At the DFT (PBE) level, the (11-20) surface plane of Al<sub>2</sub>PAs in R3m (9.9 Å thick film) shows an ionization potential (IP) of 5.5 eV.

At the DFT (PBEsol) level, the (11-20) surface plane of Ga<sub>3</sub>AlN<sub>4</sub> in P3m1 (4.8 Å thick film) shows a conduction band minimum below the vacuum level of 4.3 eV.

According to DFT (PBEsol), a neutral missing arsenic atom (V<sub>As</sub>) (next to 1 Al and 3 Ga) in Ga<sub>2</sub>AlAs<sub>3</sub> in Cm (30-atom supercell) has an average outward relaxation of the first-neighbor shell around the defect of -0.281 Å and a greatest distance moved by any host atom of 0.393 Å.

At the HSE06@PBE level, fluorite-type SrF<sub>2</sub> shows a theoretical electronic band gap of 9.1 eV.

At the DFT (PBEsol) level, Ga<sub>5</sub>P<sub>4</sub>Sb in I-4m2 shows an elastic stiffness c13 of 53.78 GPa, an elastic stiffness c33 of 119.8 GPa and an elastic stiffness c44 of 57.37 GPa.

At the DFT (PBE) level, Sr<sub>2</sub>HfTiO<sub>6</sub> in I4/m shows a volume of 13 Å3/atom.

At the DFT (PBE) level, a 2D sheet of Sn<sub>2</sub>Se<sub>3</sub>S shows an ionization potential (IP) of 6.1 eV.

At the MACE-MPA-0 (machine-learned potential) level, AlTaO<sub>4</sub> in Cmc2<sub>1</sub> shows a volume of 12 Å3/atom. Experimentally, AlTaO4 (C2/m) has a volume of 11.73 Å³/atom (diffraction).